Calculated properties

Within DFT-LDA, In2Al2As3N (Amm2) is found to have a density of states within about 0.2 eV of the Fermi energy of 0.128 states/eV per atom.
Within PBEsol+SOC, LaCoP (I41md) (+1.6% biaxial strain in the (001) plane) is found to have a density of states within about 0.2 eV of the Fermi energy of 1.084 states/eV per atom.
Within DFT-LDA, GeSbTe3 (R3m) is found to have a lowest optical phonon frequency at Γ (imaginary shown as negative) of 54.91 cm^-1.
TaNbMo3 (I4mm) was studied in AM05, where its formation energy per atom equals -0.15 eV atom⁻¹.
Within HISS, LaFe2Si (R-3m, #166) is found to have a net magnetic moment μ of 1.27 μB/atom.
delafossite copper aluminum dioxide (R-3m, #166) ((10-10) biaxial strain, ε = +0.5%) was studied in PET-OMat-S (machine-learned potential), where its average volume per atom equals 10.3 Å³/atom. In experiments on unstrained CuAlO2 (R-3m), the volume is 10.04 Å³/atom (diffraction).
α-germanium(II) telluride (R3m, #160) ((0001) biaxial strain, ε = +1%) was studied in DD-r2SCANH, where its calculated band gap equals 0.75 eV. When unstrained GeTe (distorted rock salt, R3m) is measured, the band gap is 0.6 eV.
MoP2 (molybdenum diphosphide) (C2/m, #12) ((001) biaxial strain, ε = +3%) was studied in HISS, where its density of states within about 0.2 eV of the Fermi energy equals 0.161 states/eV per atom, its energy difference ΔE with respect to the unstrained lattice equals 31.68 meV atom⁻¹ and its average in-plane stress (tensile positive) equals 11.25 GPa.
SrCa2Te3 (P-3m1, #164) was studied in MACE-MPA-0+D3(BJ) (machine-learned potential), where its lowest optical phonon frequency at Γ (imaginary shown as negative) equals 69.14 cm^-1.
Within r2SCAN meta-GGA, zinc-blende CdSe (F-43m) (-1% biaxial strain in the (110) plane) (remark: without LO-TO splitting) is found to have a maximum zone-center phonon frequency (no LO-TO splitting) of 166 cm^-1. When unstrained CdSe (zincblende, F-43m) is measured, the zone-centre TO phonon is 169 cm⁻¹ (300 K).
CuAlTe2 (copper aluminium ditelluride) (Pm, #6) was studied in r2SCAN+D3(BJ), where its smallest first-neighbour distance of aluminum equals 2.636 angstrom and its d_max from Al to its first coordination shell equals 2.758 angstrom.
Within SCAN, MgZnO2 (P3m1, #156) is found to have a calculated minimum vertical band gap of 2.257 eV. In experiments on MgZnO2 (alloy, P63mc), the band gap is 4.5 eV (film).
Tl2SBr6 (Fm-3m) was studied in DFT-LDA, where its modulus of rigidity (Hill average) equals 12.37 GPa, its Young's modulus (Voigt–Reuss–Hill average) equals 32.53 GPa, its c11 equals 39.73 GPa, its c12 equals 24.01 GPa, its c44 equals 16.77 GPa and its ω_max(Γ) of the simulation cell equals 312.8 cm^-1.
Al3PSb2 (P3m1, #156) (+1.6% [0001] uniaxial strain) was studied in mTASK, where its calculated minimum vertical band gap equals 1.815 eV.
Ag2TiS3 (Cmc2_1, #36) was studied in DFT (PBEsol), where its hole conductivity effective mass (directional harmonic mean) equals 0.501 mₑ.
rock-salt caesium fluoride (+0.8% [001] uniaxial strain) was studied in PET-OMAD-S (machine-learned potential), where its average volume per atom equals 26.4 Å³/atom. As measured, unstrained CsF (Fm-3m) has a volume of 27.11 Å³/atom (diffraction).
Within r2SCAN meta-GGA, TiSnO4 (I4_1md, #109) is found to have a formation energy per atom of -2.55 eV atom⁻¹.
RbCl2F (P4/mmm, #123) (uniaxially strained by +1% along [100], zero transverse strain) was studied in HSE06 hybrid DFT, where its nearest-neighbor distance averaged over all atoms equals 2.346 angstrom, its smallest first-neighbour distance of chlorine equals 2.029 angstrom and its d_max from Cl to its first coordination shell equals 2.029 angstrom.
CaMg2Cu2 (I4/mmm) was studied in MACE-MPA-0 (machine-learned potential), where its compression modulus equals 43 GPa.
Li6AsBi (P-6m2) was studied in DFT (PBEsol), where its lowest optical phonon frequency at Γ (imaginary shown as negative) equals 58.80 cm^-1.
Within r2SCAN meta-GGA, Sn3Pb3S2Se4 (C2, #5) ((010) biaxial strain, ε = +1%) is found to have a lowest optical phonon frequency at Γ (imaginary shown as negative) of -52.20 cm^-1.
Within DFT (PBEsol), La2AgIn3 (P3m1, #156) (under an applied pressure of 6 GPa) is found to have an average volume per atom of 24.4 Å³/atom.
Cd3ZnSe3Te (Cm, #8) (-0.75% [100] uniaxial strain) was studied in Stillinger-Weber (force field), where its lowest optical phonon frequency at Γ (imaginary shown as negative) equals 65.49 cm^-1.
Mn5Al (P4/mmm, #123) was studied in r2SCAN+SOC (remark: doubtful: the run may have ended in a false, metastable or unconverged electronic or spin state), where its net magnetic moment μ equals 2.85 μB/atom.